DFT results

compound	symmetry	case	method	remark	result	experiment
BaSr3VO6	R-3c, #167	-	PBE+U	-	highest spin magnetic moment among all atomic sites 0.980 Bohr magnetons	-
HgZn3S4	P-4m2	-1.2% biaxial strain in the (001) plane	Stillinger-Weber (force field)	-	mean atomic volume 20.8 Å3/atom	-
Nb2ZrC3	P-3m1	-	PBE	-	crystal density 7.370 g/cc; mean NN distance 2.262 Å; a 3.217 Å; unit-cell edge length c 7.869 Å; ⟨d⟩ from the Nb site to its 6 NNs 2.253 Å	-
CO2	P6222, #180	-	HSE06@PBE	-	calculated energy band gap 8.73 eV	-
alpha-Li3N	-	+1% axial strain in the [0001] direction	GW (G0W0 from PBEsol)	doubtful: the differences between the cells may be largely numerical noise or rounding	calculated energy band gap 1.81 eV	unstrained Li3N (P6/mmm): band gap = 2.2 eV (300 K)
ordered Mg0.5Zn0.5O	P4/mmm, #123	-	MACE-MPA-0 (machine-learned potential)	-	E_f -2.14 eV/atom	-
Fe2GeO	Cmmm, #65	-	SCAN	-	D(E) averaged from about 0.2 eV below to about 0.2 eV above EF 0.466 states/eV per atom; average electron speed at the Fermi level 3.508 10⁵ m/s; spin polarisation of the electronic states near the Fermi level -37.09 %; highest spin magnetic moment among all atomic sites 2.871 Bohr magnetons	-
PdCoSi2	P21/m, #11	+2.25% axial strain in the [100] direction	PBE	-	calculated energy band gap 0.00 eV	-
cubic perovskite BaFeO3	-	biaxially strained by -1% in the (001) plane	PBEsol	-	mean atomic volume 11.6 Å3/atom	unstrained BaFeO3 (R3m): volume = 13.08 Å³/atom (293 K, diffraction)
In3Ga2ScN6	P3m1, #156	-	PET-OMAD-S (machine-learned potential)	-	B0 143 GPa	-
KNaInHg	P4/nmm, #129	-	PBE	-	crystal density 4.797 g/cc; mean NN distance 3.482 Å; a 5.135 Å; unit-cell edge length c 9.914 Å; ⟨d⟩ from the K site to its 14 NNs 3.788 Å	-
Cu6FeGeS8	F-43m, #216	under 10 GPa	PBEsol	-	D(E) averaged from about 0.4 eV below to about 0.4 eV above EF 0.505 states/eV per atom; spin polarisation of the electronic states near the Fermi level 3.40 %	-
NaYAsBr	R3m, #160	-	LDA	-	a 4.123 Å; unit-cell edge length c 20.62 Å; crystal density 4.378 g/cc; mean NN distance 2.841 Å; shortest bond length from Na to its first coordination sphere 2.873 Å; distance from Na to its farthest first-shell neighbor 3.137 Å	-
BaZnOS	Cmcm, #63	-3% axial strain in the [100] direction	r²SCAN	-	mean atomic volume 19.3 Å3/atom	unstrained BaZnOS (Cmcm): volume = 19.47 Å³/atom (240 K, diffraction)
Ba4ZrSn3O12	Im-3m, #229	-	rigid-ion Morse (force field)	-	polycrystalline longitudinal sound velocity 6.424 km s⁻¹; S-wave velocity of the polycrystalline material 3.698 km s⁻¹; elastic Debye temperature θD 504.6 K	-
SrFePbBi	I4/mmm, #139	-	MACE-MPA-0 (machine-learned potential)	-	mean atomic volume 28.3 Å3/atom	-